Task: estimate the HSE06 result for magnesium cadmium zinc telluride (MgCdZn4Te6) (space group P3m1).
Answer: calculated band gap 1.86 eV

Q: What does LDA give for strontium manganese nickel arsenide (SrMnNiAs2) (space group I-4m2) (remark: doubtful)?
A: The formation energy is -0.66 eV per atom.

Q: What does optB88-vdW give for ordered Zr0.5Ti1.5CoPb (space group Pm)?
A: The density of states within about 0.2 eV of the Fermi level is 0.882 states/eV per atom.

Task: estimate the r2SCAN result for zirconium niobium nitride (Zr3NbN) (space group Pm-3m).
Answer: density 6.934 g/cm³, mean distance to the nearest neighbour 2.437 Å, lattice constant a 4.500 Å and mean distance from the Zr site to its 2 nearest neighbours 2.250 Å

Q: What does r²SCAN+D3(BJ) give for GeH3BCl5PSi (space group P2_1/m) (at 1 GPa)?
A: The lattice constant a is 7.942 Å, the lattice constant b is 6.605 Å, the lattice constant c is 9.888 Å, the density is 2.082 g/cm³ and the mean distance to the nearest neighbour is 1.772 Å.

Task: estimate the r2SCAN result for SrAsP2 (space group P-1).
Answer: hole mass (harmonic mean over directions) 0.474 m_e, shear modulus (Hill average) 27.70 GPa, Young's modulus (Hill average) 69.76 GPa, Poisson's ratio (Hill average) 0.259 and longitudinal speed of sound in a polycrystal 4.659 km/s

Q: What does PBEsol give for Mn7Fe intermetallic (space group Fm-3m)?
A: The volume is 10.3 Å³ per atom.

Task: estimate the PBEsol result for gallium cobalt fluoride (GaCoF6) (space group R-3) (at 7.5 GPa).
Answer: density of states within about 0.2 eV of the Fermi level 0.732 states/eV per atom, spin polarisation near the Fermi level -100 % and largest spin moment on one atom 3.109 μB

Q: What does PBEsol give for PtNi3 intermetallic (space group I4/mmm) (magnetic moments reversed on every other (100) plane)?
A: The density of states within about 0.4 eV of the Fermi level is 2.031 states/eV per atom, the largest spin moment on one atom is 0.000 μB and the energy relative to the ferromagnetic start is 39.35 meV per Ni atom.

Q: What does SevenNet-0 (machine-learned potential) give for nickel gallium arsenide (Ni5GaAs) (space group P4/mmm)?
A: The bulk modulus is 189 GPa.

Q: What does r2SCAN give for Cd4SSeTe2 (space group C2/m)?
A: The volume is 24.9 Å³ per atom.

Task: estimate the r2SCAN result for V2FeGa intermetallic (space group Ama2).
Answer: lattice constant a 4.584 Å, lattice constant b 6.604 Å, lattice constant c 6.541 Å, density 7.629 g/cm³ and mean distance to the nearest neighbour 2.353 Å

Q: What does HSE06+BSE give for XeC2O4F2 (space group C2/m)?
A: The binding energy of the lowest direct exciton is 4.065 eV.

Task: estimate the PBEsol result for cesium magnesium silicide (Cs2MgSi) (space group Cmcm).
Answer: bulk modulus 13 GPa

Task: estimate the r2SCAN result for ordered Hf0.75Ti0.25O2 (space group R-3m) (at 15 GPa).
Answer: lattice constant a 3.478 Å, lattice constant c 33.67 Å, density 10.05 g/cm³, mean distance to the nearest neighbour 2.093 Å and mean distance from the Ti site to its 8 nearest neighbours 2.073 Å

Task: estimate the SevenNet-l3i5 (machine-learned potential) result for benitoite-type BaSi4O9.
Answer: shear modulus (Hill average) 73.37 GPa, Young's modulus (Hill average) 186.7 GPa, elastic constant C11 223.5 GPa, elastic constant C12 75.38 GPa, elastic constant C13 89.02 GPa and elastic constant C33 287.8 GPa

Q: What does evGW0@r²SCAN give for orthorhombic inverse perovskite Ca3SiO (space group Pnma) (at 3 GPa)?
A: The calculated band gap is 0.81 eV.
When Ca3SiO (Pnma) at ambient pressure is measured, the band gap is 0.87 eV (powder, diffuse reflectance).

Q: What does TASK give for Al7P4As3 (space group R3m)?
A: The hole mass (harmonic mean over directions) is 0.462 m_e.

Q: What does r²SCAN-L give for titanium manganese sulfide (TiMn2S6) (space group C2/m) (at 2 GPa)?
A: The density of states within about 0.2 eV of the Fermi level is 0.224 states/eV per atom, the spin polarisation near the Fermi level is -20.27 % and the largest spin moment on one atom is 2.768 μB.

Q: What does LDA give for Ru6PtNi2 intermetallic (space group P-3m1)?
A: The volume is 12.8 Å³ per atom.

Task: estimate the BLYP result for titanium tungsten arsenide (TiWAs2) (space group Pmc2_1).
Answer: density of states within about 0.2 eV of the Fermi level 0.407 states/eV per atom

Task: estimate the r2SCAN result for LaPbO2Br (space group I4mm).
Answer: bulk modulus 34 GPa

Task: estimate the SCAN0 result for COTe (space group R3m) (+1% [11-20] uniaxial strain).
Answer: calculated band gap 4.85 eV

Task: estimate the HSE03 result for Sc2W2BC2 (space group P1) ((001) biaxial strain, ε∥ = +1.6%, ε⊥ = 0).
Answer: calculated band gap 0.00 eV